Within SevenNet-0 (machine-learned potential), Cs2IBr (Fm-3m) is found to have a volume of 47 Å³ per atom.

Fe3TlTe3 (P63/m) (+0.8% uniaxial strain along [0001]) was studied in CHGNet 0.3.0 (machine-learned potential), where its energy relative to the unstrained cell equals 0.219 meV/atom and its uniaxial stress, positive in tension equals 0.307 GPa.

Within SevenNet-l3i5 (machine-learned potential), InGa5As5Sb (P3m1) is found to have a volume of 26 Å³ per atom.

La2S2Te (I4/mmm) (at 2 GPa) was studied in HSE06@PBE, where its calculated smallest direct gap equals 1.934 eV.

Within LDA, Mg4HgO5 (Immm) (remark: without LO-TO splitting) is found to have a top optical phonon of 613 cm⁻¹.

Within HSE06@PBE, an isolated sheet of ZrSSe is found to have a calculated band gap of 1.6 eV.

Within r²SCAN, Na (Im-3m) is found to have a bulk modulus of 8 GPa. Measurements on Na (Im-3m) find a bulk modulus of 6.7 GPa (from measured elastic constants).

Fe3Ni20B6 (Fm-3m) was studied in PBE, where its net moment equals 0.4 μB per atom.

Within PET-OMAD-S (machine-learned potential), CoNiAl2 (P4/mmm) (-1.2% biaxial strain in the (100) plane) (remark: without LO-TO splitting) is found to have a top optical phonon of 379 cm⁻¹.

Within r²SCAN, Pb2SnHf3O9 (P-3m1) is found to have a density of 9.507 g/cm³, a mean distance to the nearest neighbour of 2.196 Å, a lattice constant a of 5.842 Å, a lattice constant c of 7.166 Å and a mean distance from the Hf site to its 6 nearest neighbours of 2.068 Å.

AlGaB2N4 (Amm2) (+2% uniaxial strain along [001]) was studied in r²SCAN, where its volume equals 8 Å³ per atom.

Within GW (G0W0@PBE), KNaH2O2 (Pm) (on the lattice of RbNaH2O2) is found to have a calculated smallest direct gap of 5.388 eV.